DFT results

Within LDA, NbTiMn4 (F-43m) is found to have a density of states within about 0.2 eV of the Fermi level of 1.732 states/eV per atom and a largest spin moment on one atom of 0.000 μB.
monoclinic Al2BiSbTe4 (P2/m, #10) was studied in LDA (remark: without LO-TO splitting), where its top optical phonon equals 242 cm⁻¹.
rhombohedral F6PbPt (R-3, #148) (at the lattice parameters of PdPbF6) was studied in r²SCAN (remark: without LO-TO splitting), where its top optical phonon equals 594 cm⁻¹.
AsTe2 (C2/m) was studied in HSE, where its volume equals 28.8 Å³ per atom.
Experiment gives AlPt3 (P4/mbm) a formation enthalpy of -280 kJ/mol (quoted from the de Boer 1988 and Pretorius 1991 compilations). cubic AlPt3 (Pm-3m, #221) was studied in r²SCAN, where its energy of formation equals -0.72 eV per atom.
Within GGA-PBEsol, ScAg2Si2 (I4/mmm) is found to have a lowest optical phonon at the zone centre (negative if imaginary) of 81.69 cm⁻¹.
Within MACE-MPA-0 (machine-learned potential), trigonal BeCd2SSe2 (P3m1, #156) (remark: without LO-TO splitting) is found to have a top optical phonon of 538 cm⁻¹.
Within r²SCAN, Fe4AsP (Imma) (remark: not the ground state) is found to have a net moment of 1.79 μB per atom.
Within TASK, trigonal AsB2P (P3m1, #156) ((3+3) SL) is found to have a calculated band gap of 1.11 eV.
SnHf3CGe3 (P3m1) (on the lattice of SnPb3CGe3) was studied in HISS+SOC, where its density of states within about 0.2 eV of the Fermi level equals 0.123 states/eV per atom.
monoclinic Pb2SSe2Sn2Te (Cm, #8) ((001) plane strained biaxially by +3%) was studied in HSE, where its calculated smallest direct gap equals 0.684 eV, its energy relative to the unstrained cell equals 7.985 meV/atom and its mean in-plane stress, positive in tension equals 1.418 GPa.
Within M06-SX, tetragonal GaN4PZn2 (I-4, #82) (+3% (001) biaxial strain, out-of-plane dimension fixed) is found to have a calculated band gap of 3.73 eV.
Within PBEsol+SOC, tetragonal AlAuS2 (I-42d, #122) is found to have a hole mass (harmonic mean over directions) of 0.464 m_e.
Within HSE06+D3(BJ), VS2 (R3m) (-3.6% uniaxial strain along [1-100]) is found to have a net moment of 0.33 μB per atom.
MgCdZnO3 (R3m) was studied in GGA-PBEsol, where its volume equals 13.2 Å³ per atom.
Within HSE, orthorhombic Cd2Se2TeZn (Imm2, #44) is found to have a lattice constant a of 4.317 Å, a lattice constant b of 4.352 Å, a lattice constant c of 18.49 Å, a density of 5.504 g/cm³, a mean distance to the nearest neighbour of 2.615 Å and a mean distance from Se to its 4 nearest neighbours of 2.629 Å.